{"compound": "intermetallic Ta₆PdPt", "space_group": "Pm3̄", "system": "uniaxial strain ∥ [111]: -0.8%", "method": "SevenNet-0 (machine-learned potential)", "strain energy per atom [meV/atom]": 0.235, "tension-positive uniaxial stress [GPa]": -0.533}
{"compound": "intermetallic TaIr₂Co", "space_group": "Amm2", "method": "DFT-PBEsol", "E_f [eV/atom]": -0.53}
{"compound": "intermetallic Ca₃PtPd₈", "space_group": "R3̄m", "method": "DFT (r2SCAN)", "E_f [eV/atom]": -0.62}
{"compound": "C₇H₄Br₂O", "space_group": "P2₁/m", "method": "r2SCAN+D3(BJ)", "average volume per atom [Å3/atom]": 12.7, "experiment": "volume 12.96 Å³/atom (123 K, diffraction)"}
{"compound": "Si₃C₄", "space_group": "C2/m", "method": "DFT-PBEsol", "directional harmonic mean hole mass ⟨1/mh*⟩⁻¹ [m0]": 0.447}
{"compound": "intermetallic Mn₃Au₁₁", "space_group": "C2/m", "method": "DFT (LDA)", "mean density of states in a window of roughly ±0.4 eV centred on EF [states/eV per atom]": 0.345, "spin polarisation in the vicinity of the Fermi level [%]": -13.84, "largest atomic spin magnetic moment [μ_B]": 3.851}
{"compound": "intermetallic Mn₂Pt₃Al", "space_group": "P4mm", "system": "with the lattice vectors of Mn₂Au₃Al", "method": "DFT (r2SCAN)", "net magnetization [μB per atom]": 1.46}
{"compound": "intermetallic LiHfRhSn", "space_group": "F4̄3m", "method": "hybrid DFT (HSE06)", "remark": "without LO-TO splitting", "maximum zone-center phonon frequency (no LO-TO splitting) [cm-1]": 400}
{"compound": "B₄P₃Bi", "space_group": "I4̄2m", "method": "DFT (r2SCAN)", "Debye temperature from elastic constants [K]": 697.1}
{"compound": "ordered Sn₀.₀₆₂₅Ge₀.₈₁₂₅Si₀.₁₂₅", "space_group": "P3m1", "method": "GFN1-xTB (tight binding)", "average volume per atom [Å3/atom]": 24.4}
{"compound": "intermetallic MoNi₇", "space_group": "P6̄m2", "system": "biaxially strained by +1% in the (0001) plane", "method": "HSE12s", "mean density of states in a window of roughly ±0.2 eV centred on EF [states/eV per atom]": 0.593, "strain energy per atom [meV/atom]": 2.756, "average in-plane stress (tensile positive) [GPa]": 3.931}
{"compound": "CsScTe₂ (cesium scandium telluride)", "space_group": "P6₃/mmc", "system": "with the lattice vectors of RbScTe₂", "method": "SevenNet-0 (machine-learned potential)", "bulk modulus B [GPa]": 34}
{"compound": "Pt2Co4Pd", "space_group": "R3m", "method": "MACE-MPA-0 (machine-learned potential)", "remark": "without LO-TO splitting", "maximum zone-center phonon frequency (no LO-TO splitting) [cm-1]": 233}
{"compound": "AlAsSiS", "space_group": "P3m1", "method": "HSE06+D3(BJ)", "calculated minimum direct energy gap [eV]": 2.748}
{"compound": "BeCd₅Te₆ (beryllium cadmium telluride)", "space_group": "P3m1", "system": "biaxially strained by +2.4% in the (112̄0) plane", "method": "DFT (r2SCAN)", "lattice parameter along the a axis [angstrom]": 4.576, "cell length c [angstrom]": 23.06, "mass per unit volume [g/cm³]": 5.439, "average nearest-neighbor distance [angstrom]": 2.757, "d_min(Cd–first shell) [angstrom]": 2.831, "longest center-to-vertex distance in the Cd coordination polyhedron [angstrom]": 2.874}
{"compound": "HfTa₄N₄ (hafnium tantalum nitride)", "space_group": "I4/m", "method": "DFT (r2SCAN)", "average volume per atom [Å3/atom]": 11.8}